DFT results

Al3InP2SbAs in Cm, under biaxial strain of -1% in the (100) plane; optPBE-vdW; average electron effective mass: 0.15 mₑ
Au3LiNa2C6 in R32; LAK; average electron effective mass: 0.31 mₑ
InP (indium monophosphide), [001]–[110] shear strain: +6.75%; HSE06; average electron effective mass: 0.08 mₑ; vs expt.: unstrained InP (F-43m): electron mass 0.079 m_e
RhCs3F6 in R-3; optB88-vdW (remark: doubtful); average electron effective mass: 2.34 mₑ
Rb2CdGeTe4 in I-42m; SCAN; average electron effective mass: 0.39 mₑ
BiScSe3 in P21/m; PBEsol; average electron effective mass: 0.54 mₑ
Bi2WO6 (bismuth tungsten oxide) in C2/m, under uniaxial strain of -1.5% in the [010] direction; AK13 (remark: doubtful); average electron effective mass: 1.22 mₑ
SnZnSe in R3m; r²SCAN (remark: doubtful: it relaxed to a cell whose proportions differ from the given one's by over 8%); average electron effective mass: 0.36 mₑ
Sr2NiWO6 (strontium nickel tungstate) in I4/m, uniaxially strained by +2% along [001], zero transverse strain; vdW-DF-cx (remark: doubtful); average electron effective mass: 0.84 mₑ
NbLi7O6 in R3; LDA; average electron effective mass: 2.41 mₑ
Sn2S3Se in P-1, under biaxial strain of -3.6% in the (001) plane; LDA (remark: doubtful: the gap is so narrow that the bands may be inverted); average electron effective mass: 0.33 mₑ
InSrPbSbO6 in F-43m; LDA; average electron effective mass: 0.24 mₑ
Pb4Cd2Se3S3 in P1, lattice fixed to that of Cd2Hg4Se3S3; PBEsol; average electron effective mass: 0.33 mₑ
Hg3Mg2S5 in I-4m2; PBEsol+D3(BJ) (remark: doubtful: it relaxed to a cell whose proportions differ from the given one's by over 8%); average electron effective mass: 0.12 mₑ
PbHfSn2O6 in P4mm; r²SCAN; average electron effective mass: 0.35 mₑ
Al4SbAs3 in Amm2; PBEsol+D3(BJ) (remark: doubtful); average electron effective mass: 0.14 mₑ